4H-silicon carbide [#186], +2.4% biaxial strain in the (0001) plane, other dimensions held; PET-OMAD-S+D3(BJ) (machine-learned potential) (remark: without LO-TO splitting); highest zone-center phonon 885 cm⁻¹; vs experimental value: unstrained SiC (3-layer polytype, F-43m): highest zone-centre phonon 795 cm⁻¹ (Raman)
NbTeSe, isolated sheet; MACE-MPA-0 (machine-learned potential) (remark: without LO-TO splitting); highest zone-center phonon 276 cm⁻¹
Ag2TiWO6 [#146]; PET-OMAD-S (machine-learned potential) (remark: without LO-TO splitting); highest zone-center phonon 871 cm⁻¹
MgZnO2 [P3m1]; DFT (PBE) (remark: without LO-TO splitting); highest zone-center phonon 516 cm⁻¹
L11 NiCu; MACE-MPA-0 (machine-learned potential) (remark: without LO-TO splitting); highest zone-center phonon 259 cm⁻¹
InRh [Pm-3m], on the lattice of MgRh; DFT (PBEsol) (remark: without LO-TO splitting); highest zone-center phonon 227 cm⁻¹
Cs2PdC2 [#164]; DFT (PBEsol) (remark: without LO-TO splitting); highest zone-center phonon 1826 cm⁻¹; vs experimental value: highest zone-centre phonon 1841 cm⁻¹ (powder, Raman)
CuAuSn8 [#21]; SevenNet-0 (machine-learned potential) (remark: without LO-TO splitting); highest zone-center phonon 131 cm⁻¹
ZrN [P63/mmc], +1.6% biaxial strain in the (0001) plane, other dimensions held; PET-OMAD-S (machine-learned potential) (remark: without LO-TO splitting); highest zone-center phonon 618 cm⁻¹
zinc-blende HgSe [F-43m], +2.4% biaxial strain in the (001) plane, other dimensions held; r2SCAN meta-GGA (remark: without LO-TO splitting); highest zone-center phonon 102 cm⁻¹; vs experimental value: unstrained HgSe (F-43m): highest zone-centre phonon 133 cm⁻¹ (90 K, Raman scattering)
HfZrSiO6 [#156]; MACE-MPA-0 (machine-learned potential) (remark: without LO-TO splitting); highest zone-center phonon 794 cm⁻¹
HfSSe [#156]; optB88-vdW (remark: without LO-TO splitting); highest zone-center phonon 293 cm⁻¹
W2Ta [Fmmm], on the lattice of W2Mo; DFT (PBEsol) (remark: without LO-TO splitting); highest zone-center phonon 209 cm⁻¹
CuPt-ordered InGaSb2 [R3m]; DFT (PBE) (remark: without LO-TO splitting); highest zone-center phonon 200 cm⁻¹
cubic cerium dioxide, +2% uniaxial strain along [110], other dimensions held; DFT (PBE) (remark: without LO-TO splitting); highest zone-center phonon 416 cm⁻¹; vs experimental value: unstrained CeO2 (cubic fluorite, Fm-3m): highest zone-centre phonon 462 cm⁻¹ (powder, Raman spectroscopy)
MgLi2 [#227], +1% biaxial strain in the (001) plane; r2SCAN meta-GGA (remark: without LO-TO splitting); highest zone-center phonon 495 cm⁻¹
cotunnite-type barium iodide, +4.5% biaxial strain in the (001) plane, other dimensions held; MACE-MPA-0 (machine-learned potential) (remark: without LO-TO splitting); highest zone-center phonon 97 cm⁻¹
zinc-blende manganese mononitride, -2% biaxial strain in the (110) plane; DFT (PBEsol) (remark: without LO-TO splitting); highest zone-center phonon 586 cm⁻¹
Na2AlBC2 [#187]; DFT (PBEsol) (remark: without LO-TO splitting); highest zone-center phonon 955 cm⁻¹
Na3BiO4 [I-42m]; r2SCAN meta-GGA (remark: without LO-TO splitting); highest zone-center phonon 632 cm⁻¹
SiGe [R3m], +0.8% biaxial strain in the (0001) plane; DFT (PBE) (remark: without LO-TO splitting); highest zone-center phonon 443 cm⁻¹; vs experimental value: Si0.5Ge0.5 (diamond-type random alloy, Fd-3m): highest zone-centre phonon 490 cm⁻¹ (film, 300 K, Raman scattering)
GaBNP [#187], -0.5% biaxial strain in the (0001) plane; PET-OMat-S+D3(BJ) (machine-learned potential) (remark: without LO-TO splitting); highest zone-center phonon 990 cm⁻¹
Ag2GaAlS4 [I-4], +0.8% biaxial strain in the (001) plane; DFT (PBEsol) (remark: without LO-TO splitting); highest zone-center phonon 425 cm⁻¹
L10 PtZn [#123], at 6 GPa; DFT (PBE) (remark: without LO-TO splitting); highest zone-center phonon 207 cm⁻¹
Sc3LaB [#221]; MACE-MPA-0 (machine-learned potential) (remark: without LO-TO splitting); highest zone-center phonon 225 cm⁻¹
PdBi [#194]; DFT (PBEsol) (remark: without LO-TO splitting); highest zone-center phonon 189 cm⁻¹
Ga4In2N3Sb3 [#8]; PET-MAD-S 1.6 (machine-learned potential) (remark: without LO-TO splitting); highest zone-center phonon 720 cm⁻¹
tetragonal perovskite BTO, +1.6% uniaxial strain along [001], other dimensions held; DFT (PBE) (remark: without LO-TO splitting); highest zone-center phonon 595 cm⁻¹; vs experimental value: unstrained BaTiO3 (P4mm): highest zone-centre phonon 515 cm⁻¹ (single crystal, Raman)
HgZnSe2 [P3m1], on the lattice of HgZnS2; DFT (PBEsol) (remark: without LO-TO splitting); highest zone-center phonon 265 cm⁻¹
Sr2RuNbO6 [P4/mmm]; SevenNet-l3i5 (machine-learned potential) (remark: without LO-TO splitting); highest zone-center phonon 719 cm⁻¹
bismuth tellurochloride [#186], -0.75% uniaxial strain along [0001]; MACE-MPA-0+D3(BJ) (machine-learned potential) (remark: without LO-TO splitting); highest zone-center phonon 216 cm⁻¹
BaSrCd4Sb4 [#10]; PET-OMat-S (machine-learned potential) (remark: without LO-TO splitting); highest zone-center phonon 128 cm⁻¹